Calculated properties

Li₁₅W₄O₂₀ (P1̄, triclinic) by r²SCAN+U -> volume 9 Å³/atom
Ta₂Fe₃AlSb(100) surface (Pnma, orthorhombic), no spin by r²SCAN -> surface energy 1.9 J/m2
LaEuN₃ (Cmcm, orthorhombic) by r²SCAN -> bulk modulus 107 GPa
NiMnF8 (I-4) by r²SCAN+rVV10 -> largest atomic moment 2.25 μB, magnetisation 0.00 T, lead of parallel spins over the best other order -2 meV per magnetic atom
CuInSnS₄(110) surface (Imma, orthorhombic) by r²SCAN -> surface energy 0.4 J/m2
Ta₂Mo₂C₃ (C2/m, monoclinic) by r²SCAN -> volume 12 Å³/atom
Nb2Se (P4/nmm) by r²SCAN+rVV10 -> formation energy -0.6 eV/atom
HfTaMn₄(101̄0) surface (P6̄m2, hexagonal) by r²SCAN -> surface energy 2.3 J/m2
zircon-type CaCrO₄ by r²SCAN+U -> formation energy -2.5 eV/atom [expt.: formation enthalpy = -2.382 eV/atom (tetragonal)]
rutile GeO2 (P42/mnm) by r²SCAN0 -> formation energy -1.9 eV/atom [expt.: formation enthalpy = -580.1 kJ/mol (298.15 K)]
BaHf3TiV7O24 (P1) by HSE (remark: the magnetic order is undecided) -> largest atomic moment 0.71 μB, magnetisation 0.11 T, lead of parallel spins over the best other order 0.0 meV per magnetic atom
Zn₂Sc₃In₅Sn₂O₁₈(0001) surface (P3, trigonal) by r²SCAN -> surface energy 1.5 J/m2
Mg2IrCu3 (R-3m) by r²SCAN -> bulk modulus 131 GPa
PbSn₂I₆(21̄1̄2) surface (P3̄1m, trigonal) by r²SCAN -> surface energy 0.1 J/m2
CrTa2O8 (Pnma) by r²SCAN -> bulk modulus 143 GPa
Sc₆Pd₁₆Al₇ (Fm3̄m, cubic) by r²SCAN -> bulk modulus 140 GPa
Na2Y3AgTe6 (C2/m) by r²SCAN+rVV10 -> volume 30 Å³/atom
In2Se2S (I41md) by DD-r²SCANH with spin-orbit coupling -> calculated band gap 2.9 eV
Cs12Ag6Bi5AuCl36 (C2/m) by HSEsol -> density 4.33 g/cm³, energy above competing phases 10 meV/atom
PbSi3C4 (P-43m), (211) surface by r²SCAN (remark: may be polar) -> surface energy 1.9 J/m2
Al₂₈SiC₂₀ (R3̄, rhombohedral), interstitial H atom (Hᵢ) by the study of a defect (r²SCAN, against HSE06's band edges) -> defect's formation energy in mid-gap, under the growth that favours it 1.23 eV
RuW₂Se₄ (P1̄, triclinic) by HSE -> calculated band gap 1.0 eV
LiSc₁₂(NH)(NH₂)₅F₃₀ (P1, triclinic) by r²SCAN -> hole self-trapping energy 1.55 eV, depth of the self-trapped hole's level 3.12 eV
MnFe₂Ni (P4/mmm, tetragonal) by r²SCAN -> volume 12 Å³/atom